At the r2SCAN+rVV10 level, RbSc2SbSe5 (space group P21/m) shows a volume of 28.1 Å³ per atom.
According to PET-OMATPES scaled to r2SCAN+rVV10, in a cluster expansion on structures that the potential relaxed and DFT didn't, monoclinic UNbO6H2 (space group Pc) (pair: Nb U) has a disordering temperature by a learned potential's cluster expansion, scaled to DFT of 1206 K, a temperature of full disorder by a learned potential's cluster expansion, scaled to DFT of 1254 K, a share of antisites at 1000 K by a learned potential's cluster expansion, scaled to DFT of 7.5 % and an ordering energy by a learned potential's cluster expansion, scaled to DFT of 14 meV per atom.
At the PBE level, monoclinic Li3MnF5 (lithium manganese fluoride) (space group P21) shows a volume of 11.9 Å³ per atom.
At the PBE level, cubic ordered Cs0.5Na0.5 (space group F-43m) shows a formation energy of 0.23 eV per atom.
At the HSE06 level, trigonal LiFe2F6 (lithium iron fluoride) (space group P321) shows a calculated least direct gap of 1.70 eV and a density of 3.69 g/cm³.
At the PBE level, monoclinic Cs2O (cesium oxide) (space group P21/c) shows a net magnetic moment of 0.00 μB per atom.
At the r2SCAN+U level, orthorhombic MnCr2NbO8 (manganese chromium niobium oxide) (space group Imm2) shows a largest atomic moment of 2.70 μB, a magnetisation of 0.77 T, a size of the spin polarisation at Fermi level of 100 % and a lead of parallel spins over the best other order of 4 meV per magnetic atom.
At the r2SCAN level, PuMnH8 (space group P-4n2) shows a volume of 7.1 Å³ per atom.
At the PBE level, cubic intermetallic Li3Mg (space group Fm-3m) shows a net magnetic moment of 0.00 μB per atom.
At the r2SCAN level, cubic RbLaTc2O6 (rubidium lanthanum technetium oxide) (space group Fm-3m) shows a density of 6.83 g/cm³, an energy above competing phases of 17 meV/atom and a cohesive energy of 5.65 eV/atom.
According to PBE, rhombohedral intermetallic ZrNi3 (space group R-3m) has a volume of 13.2 Å³ per atom. Experimentally, ZrNi3 (P63/mmc) has a volume of 13.13 Å³/atom (diffraction).
At the r2SCAN+U level, monoclinic LiMnO3 (lithium manganese oxide) (space group C2/m) shows a formation energy of -1.70 eV per atom.
At the HSE06+D3 level, 2H-SnS2 (space group P-3m1) shows a volume of 21.8 Å³ per atom.
According to PBEsol, tetragonal TiMnH4 (titanium manganese hydride) (space group P4/mmm) has a formation energy of -0.32 eV per atom.
According to HSE06, rhombohedral TlInS2 (thallium indium sulfide) (space group R-3m) has a calculated band gap of 1.29 eV. In the lab, TlInS2 (monoclinic layered, C2/c) shows a band gap of 2.23 eV (300 K, optical measurements).
At the r2SCAN+D4 level, trigonal HgAsO3 (space group P-31m) shows a density of 6.89 g/cm³ and an energy above competing phases of -16 meV/atom.